Computed values

[HSE03] BiSbSe2Te (R3m, #160), two-dimensional structure, thickness of 3 layers: calculated smallest direct gap = 0.730 eV [experiment: bulk BiSbSe2Te (tetradymite solid solution, R-3m): band gap = 0.3 eV (77 K, scanning tunneling spectroscopy)]